DFT results

formula; space group; case; experiment; method; remark; result
potassium metavanadate; Pbcm; -; volume = 15.87 Å³/atom (diffraction); HSEsol; -; volume 15 Å³ per atom
RbAuI3; C2/m; -; a = 13.447, b = 7.873, c = 8.767 Å (single crystal, 200 K, single-crystal X-ray diffraction, on the paper's own axes); optB88-vdW; -; "unit-cell edge length a 13.279 angstrom; unit cell dimension b 7.936 angstrom; lattice parameter c 8.723 angstrom; lattice angle β 118.13 °"
Zn2MoO4(TeO3); P21; -; -; revTPSS; -; "unit-cell edge length a 5.196 angstrom; unit cell dimension b 8.519 angstrom; lattice parameter c 7.262 angstrom; lattice angle β 99.91 °"
L12 scandium trialuminide; -; -; -; r2SCAN+rVV10; -; "C33 200 GPa; C44 82.7 GPa; C66 82.7 GPa"
hexagonal sodium antimonide; P6₃/mmc; -; volume = 29.48 Å³/atom (diffraction); r2SCAN+D4; -; volume 29 Å³ per atom
AlB2-type magnesium diboride; P6/mmm; -; -; PET-OMAD, harmonic, on a structure that the potential relaxed and DFT didn't; without LO-TO splitting; highest phonon wavenumber at q = 0 (without LO–TO splitting) 741 cm-1
triiron phosphide; I4̄; -; saturation moment per atom = 1.381 μB (magnetization extrapolated to infinite field and 0 K); r2SCAN+rVV10; -; net magnetization 1.7 μB/atom
B2 AlPd; Pm3̄m; -; AlPd (phase not stated): formation enthalpy = -39 kcal/mol (298 K); revPBE+D3; -; formation energy from the elements -0.9 eV/atom
silver orthovanadate; C2/c; single point on the r2SCAN geometry; -; r2SCAN0; -; computed bandgap 3.0 eV
ClInS₄Sb₂; C2/m; geometry optimized at the r²SCAN+rVV10 level; band gap = 1.8 eV (UV-vis diffuse reflectance); B3LYP; -; computed smallest valence-to-conduction band separation at the same k-point 2.66 eV
lithium oxide; Fm3̄m; -; a = 4.63 Å (cF12); DFT (PBEsol); -; unit-cell edge length a 4.583 angstrom
RhAs3; Im-3; -; a = 8.443 Å; revPBE+D3; -; unit-cell edge length a 8.427 angstrom
CaZn₂; Imma; -; -; BLYP; -; "G_iso 15.6 GPa; aggregate Young's modulus 40.9 GPa; Poisson's ratio (polycrystalline average) 0.310; C11 66.6 GPa; C12 36.8 GPa; C13 25.2 GPa"
CdCsSe₃Y; Cmcm; geometry optimized at the r²SCAN+rVV10 level; optical gap = 2.54 eV (for light along the 11.1 Å axis, at an unstated temperature, by optical absorption, on a single crystal); QSGW with the vertex; -; computed smallest valence-to-conduction band separation at the same k-point 3.98 eV
C14 YOs2; P63/mmc; -; -; DFT (PBEsol); -; net magnetization 0.0 μB/atom
wittichenite BiCu₃S₃; -; -; -; DFT (LDA); "it relaxed far from the starting structure; the highest of several in any direction"; LO phonon frequency at Γ 368 cm-1
rocksalt tin telluride; -; -; volume = 31.11 Å³/atom (diffraction); optB86b-vdW; -; volume 32 Å³ per atom
NaO₁₀Te₄Y; P4₂/nbc; -; volume = 16.82 Å³/atom (298 K, diffraction); optB86b-vdW; -; volume 17 Å³ per atom
perovskite KCuF3; I4/mcm; -; -; DFT (LDA); without LO-TO splitting; highest phonon wavenumber at q = 0 (without LO–TO splitting) 483 cm-1
LiGdF4; I41/a; -; -; vdW-DF-cx; -; "G_iso 29.4 GPa; aggregate Young's modulus 78.4 GPa; Poisson's ratio (polycrystalline average) 0.333; C11 110 GPa; C12 52.5 GPa; C13 59.3 GPa"
Cl₂Cu₃H₆MgO₆; P3̄m1; -; -; rVV10; -; formation energy from the elements -1.2 eV/atom
beta-triniobium octabromide; -; -; a = 7.08, c = 38.975 Å (β); DFT (r2SCAN); -; "unit-cell edge length a 7.132 angstrom; lattice parameter c 40.671 angstrom"
N₃PZn₂; Cmc2₁; single point on the r2SCAN geometry; band gap = 3.7 eV (powder, diffuse reflectance); PBE0; -; computed bandgap 4.9 eV
antifluorite potassium sulfide; -; -; cohesive energy = 2.89 eV per atom (heats of formation); DFT (r2SCAN); -; cohesion energy 2.81 eV/atom